DFT results

compound, space group, case, method, remark, result, lab value
ZnCd4Te5, I-4, -, G0W0 with spin-orbit coupling, -, theoretical bandgap 1.6 eV, "ZnCd4Te5 (alloy, F-43m): band gap 1.57 eV (300 K, optical transmission cut-on)"
InSbSe, Pnma, -, r²SCAN+rVV10, -, cell volume per atom 30 Å^3/atom, -
AuGd, Cmcm, -, r²SCAN, -, cell volume per atom 24 Å^3/atom, AuGd (Pm-3m): volume 23.19 Å³/atom (diffraction)
Ga3CuEr2, P3m1, -, r²SCAN, -, cell volume per atom 19 Å^3/atom, -
In3Rh4Sc, I4/mmm, (114) surface, r²SCAN, -, surface energy γ 1.4 J/m^2, -
CdRe2O8 (cadmium perrhenate), P-3m1, -, G0W0 with spin-orbit coupling, -, theoretical bandgap 7.0 eV, -
PtCs2As2, Cmcm, (010) surface, r²SCAN, -, surface energy γ 0.2 J/m^2, -
HfCo3Si2, Pmmn, (001) surface, "PET-MAD, on structures that it relaxed and DFT didn't", "on (001), O next to Hf, H to Co", "E_ads(dissociated H2O, adjacent fragments, MLIP//MLIP) -2.18 eV", -
Gd4N2Se3, C2/m, -, r²SCAN, -, theoretical bandgap 1.6 eV, -
MgLi2SiSe4, Pmn2_1, -, r²SCAN+rVV10, -, E_f -1.1 eV per atom, -
Mg2SeS, R3m, -, "the study of doping limits (r²SCAN+rVV10, against HSE06's band edges)", -, "upper limit of the Fermi level under n-type doping, measured down from the CBM -0.65 eV; p-type Fermi level limit above E_v 0.33 eV; min(n-type doping limit below CBM, p-type doping limit above VBM) -0.65 eV", -
antiperovskite Sr3SbN, Pm-3m, -, r²SCAN, -, shear modulus G 42 GPa; modulus of elasticity 98 GPa, -